Computed values

ordered Ge2.5Si0.5N4 (I-4) by r2SCAN (remark: doubtful) => hole effective mass m_h* harmonically averaged over directions 1.451 m0
magnesium nickel carbide MgNi3C2 (P6_422) by PBE => magnetic moment 0.00 μB/atom
h-BN by GW (G0W0@PBE) => calculated band-gap energy 4.92 eV; vs measured: band gap = 6.4 eV (hexagonal, approximate)
Hf2CuAl3 intermetallic (Cm) by PBEsol => atomic volume 16.6 Å^3/atom
Ga2AlNAs2 (I-4m2) by PET-MAD-S 1.6 (machine-learned potential) => heat of formation -0.29 eV/atom
Al2NAs (Pmn2_1), +1% uniaxial strain along [100] by LDA => density of electronic states g(E) within roughly 0.2 eV on either side of the Fermi level 0.076 states/eV per atom, strain energy E_s 0.601 meV/atom, applied uniaxial stress (σ > 0 for tension) 1.263 GPa
hafnium niobium nitride HfNb4N5 (Immm) by PBEsol => atomic volume 10.7 Å^3/atom
AuCu intermetallic (Pmmn) by r2SCAN => density of electronic states g(E) within roughly 0.2 eV on either side of the Fermi level 0.254 states/eV per atom, mean carrier speed at the Fermi energy 11.15 10⁵ m/s
Al2B4N3P3 (Amm2) by LDA => heat of formation -0.41 eV/atom
lanthanum lead hafnium oxide La2PbHfO6 (R-3), at 8 GPa by PBE => change in cell volume -7.748 %
scheelite LaNbO4, +1.5% biaxial strain in the (001) plane by PET-MAD-S 1.6+D3(BJ) (machine-learned potential) (remark: without LO-TO splitting) => maximum zone-center phonon frequency (no LO-TO splitting) 754 1/cm; vs measured: LaNbO4 (C2/c): highest zone-centre phonon = 803 cm⁻¹ (at room temperature, by Raman spectroscopy, on a polycrystal)
VFe3N (P4/mmm), -1% biaxial strain in the (110) plane by LDA => calculated band-gap energy 0.00 eV
wurtzite AlN (P63mc), -1.5% biaxial strain in the (0001) plane by PBE => minimum optical phonon frequency ω_min at the Γ point (imaginary modes negative) 231.4 1/cm, one-third of the trace of the high-frequency dielectric tensor 4.510; vs measured: unstrained AlN (P63mc): electronic permittivity = 4.6
ordered Sn0.25Si0.25Ge0.5 (R3m), +2.4% biaxial strain in the (0001) plane by RPBE+SOC => density of electronic states g(E) within roughly 0.2 eV on either side of the Fermi level 0.056 states/eV per atom
cobalt nickel iodide CoNiI4 (C2/m), +2% biaxial strain in the (100) plane by rev-vdW-DF2 => maximum first-shell bond length around cobalt 2.698 Å, ε_zz (z normal to the (100) plane) -1.111 %
nickel indium bismuth antimonide Ni6In2BiSb (Pmm2) by rSCAN => density of electronic states g(E) within roughly 0.2 eV on either side of the Fermi level 0.551 states/eV per atom